Computed values

formula & space group & system & functional & theoretical energy gap [eV] & experiment \\
\hline
orthorhombic O6 Ru1 V2 & Pbcn & - & r²SCAN+U & 0.00 & - \\
Sb2O3F4 & C2/c & - & HSE06 & 3.79 & - \\
rhombohedral Al1 Ca3 Sb4 Sc1 & R3c & - & r2SCAN & 0.20 & - \\
triclinic As1 F8 Sc1 & P-1 & - & HSE06+D3 & 8.00 & - \\
tetragonal Fe1 Li1 Mn2 Te4 & I-42m & - & HSE06 & 1.32 & - \\
monoclinic Al2 S6 Ti1 Zn1 & P2/m & without spin polarization & r²SCAN+rVV10 & 0.35 & - \\
hexagonal S19 Sc12 Sr1 & P6_3/mmc & - & HSE06 & 2.34 & - \\
tetragonal Ag2 Br4 Hg1 Zn1 & I-42m & - & HSE06 & 1.75 & - \\
triclinic Ga1 Mo1 Sb1 Se5 & P-1 & - & r²SCAN+rVV10 & 0.00 & - \\
hcp iridium & P6_3/mmc & without spin polarization & r2SCAN & 0.00 & Ir (phase not stated): band gap = 0 eV (metallic, no gap) \\
Ca2Si & P4/nmm & - & HSE06 & 0.51 & Ca2Si (Pnma): band gap = 0.9 eV (298 K, from conductivity slope or optical absorption edge, not stated which) \\
Na2MgS2 & Ibam & - & r²SCANh & 4.02 & - \\
triclinic C2 Cr3 La2 Li1 O12 & P-1 & - & HSE06 & 4.59 & - \\
orthorhombic Ge1 Lu1 Mo1 & Pnma & - & r2SCAN & 0.00 & - \\
tetragonal Al2 Mn2 Pa1 & I4/mmm & - & r2SCAN & 0.00 & - \\
HfRu2Te6 & Pnnm & - & r²SCAN+rVV10 & 0.00 & - \\
triclinic (C2H5ON)(As4O6) & P-1 & - & HSE06+D3 & 5.05 & - \\
orthorhombic B1 La1 Rh1 & Pbam & - & r2SCAN & 0.00 & - \\
monoclinic N16 O4 W11 & Cm & - & HSE06 & 0.91 & - \\
monoclinic NbO2F (niobium dioxyfluoride) & Cc & - & DD-RSH-CAM with spin-orbit coupling & 5.22 & NbO2F (alloy, Pm-3m): band gap = 3.29 eV (UV-vis diffuse reflectance) \\
CsNiO2 & Fd-3m & - & r²SCAN+U & 1.82 & - \\
InAlSe2 & C2/c & - & HSE06 & 0.57 & - \\
Ti2GeWN6 & P21/c & - & r2SCAN & 0.00 & - \\
triclinic Cs9 O24 Sr1 Tc1 W5 & P1 & start: r²SCAN & GW (G0W0 from r²SCAN) & 6.09 & - \\